Computed values

USb (Pm-3m) / PET-OMat-S (machine-learned potential) / Debye temperature from elastic constants 157.5 K
YSc2SnC (P4/mmm) / r²SCAN / volume per atom 20.2 Å3/atom
ZrIrSi (Pnma) / r2SCAN+SOC / volume per atom 16.0 Å3/atom
C8H32N4O16P4 (I-4), 4 GPa / r2SCAN+D3(BJ) / electron effective mass 1.17 m₀
Sr4MgSe5 (I4/mmm) / HSE06 / volume per atom 29.0 Å3/atom
Ba2Pb4TiO8 (I4/mmm) / MACE-MPA-0 (machine-learned potential) (remark: without LO-TO splitting) / ω_max(Γ) 510 1/cm
Fe2Sb3 (R-3c), biaxially strained by +0.75% in the (0001) plane / SevenNet-0 (machine-learned potential) (remark: doubtful: it relaxed to a cell whose proportions differ from the given one's by over 8%) / volume per atom 19.9 Å3/atom
CdI2, sheet / GLLB-SC / orientationally averaged effective hole mass (harmonic average) 0.718 m₀
silver gallium sulfide (P3m1), -1.5% uniaxial strain parallel to [11-20] / HSE06 (remark: doubtful: the cells may differ in a second way, such as a distortion that only some of them made, so their differences needn't come from the stated change) / electron effective mass 0.16 m₀
Al5PBi2Sb2 (I-4m2) / HSE06 / calculated direct band gap 0.945 eV
Ta2WMoN4 (P3m1), at 4 GPa / LDA / volume per atom 10.0 Å3/atom
Pd2NCl (P-6m2) / SevenNet-l3i5 (machine-learned potential) (remark: doubtful: it includes the strain energy of another functional's geometry) / ΔEf 0.77 eV per atom
CrPt6Pb (P4/mmm) / OFR2 / volume per atom 15.8 Å3/atom
In3Bi3Se7S (R3m), biaxially strained by +0.75% in the (11-20) plane / PET-MAD-S 1.6 (machine-learned potential) / volume per atom 30.5 Å3/atom
B5AlN4P2 (R3) / r²SCAN / median photon energy of the optical transitions 7.416 eV
tetradymite-type Bi2Se2Te, biaxially strained by +1.5% in the (11-20) plane / HSE06+D3 (remark: doubtful) / orientationally averaged effective hole mass (harmonic average) 0.388 m₀
Pb2ZrO2Se2 (I4/mmm) / HSE06 / unit cell dimension a 4.195 angstrom / c-axis lattice parameter 16.23 angstrom / volumetric mass density 8.087 g/cc / mean nearest-neighbour distance 2.556 angstrom / distance from lead to the closest atom in its first coordination shell 3.021 angstrom / largest Pb–ligand distance in the first coordination shell 3.164 angstrom
AsO2 (Pmna) / r2SCAN+rVV10 / volume per atom 12.9 Å3/atom; vs lab value: AsO2 (Pnma): volume 13.63 Å³/atom (diffraction)
FeNi4Cd3 (P4/mmm) / MACE-MPA-0 (machine-learned potential) / wavenumber of the lowest-lying optical phonon at the Brillouin zone centre (negative if imaginary) 65.54 1/cm
RbVCl6 (C2/m) / r²SCAN (remark: doubtful) / orientationally averaged effective hole mass (harmonic average) 3.286 m₀
HfFe5 (F-43m), biaxially strained by -2% in the (001) plane / LDA / volume per atom 11.7 Å3/atom
Y5S6 (C2/m) / PBEsol / ΔEf -2.20 eV per atom
Ti2PtNiCu2Al2 (P-4m2) / HSE06 / density of states within about 0.2 eV of the Fermi energy 0.300 states/eV per atom / Hill-averaged shear modulus GH 63.00 GPa / Young's modulus E in the Hill approximation 168.1 GPa / elastic stiffness constant C11 280.3 GPa / elastic stiffness constant C12 70.12 GPa / elastic stiffness constant C13 152.2 GPa
Hf4AgIn3 (I4/mmm) / r²SCAN / unit cell dimension a 4.348 angstrom / c-axis lattice parameter 17.54 angstrom / volumetric mass density 11.68 g/cc / mean nearest-neighbour distance 3.067 angstrom